Computed values

rock salt RbBr (Fm3̄m, no. 225) | HSE06@PBE | calculated smallest direct gap: 5.468 eV; vs experiment: band gap = 7.2 eV
2H-SiC (P6₃mc, no. 186), pressure: 6 GPa | DFT-PBEsol | shear modulus (Hill average): 188.6 GPa | Young's modulus (Hill average): 450.6 GPa | elastic constant C11: 534.8 GPa | elastic constant C12: 132.7 GPa | elastic constant C13: 74.46 GPa; vs experiment: SiC (phase not stated) at ambient pressure: shear modulus = 190 GPa (ceramic), Young's modulus = 420 GPa (297 K, CVD)